Calculated properties

formula	symmetry	method	volume [Å³/atom]	lab value
lanthanum aluminium oxide	I4/mcm, no. 140	PET-OMAD-S (machine-learned potential)	11	LaAlO3 (Pm-3m): volume 11.08 Å³/atom (diffraction)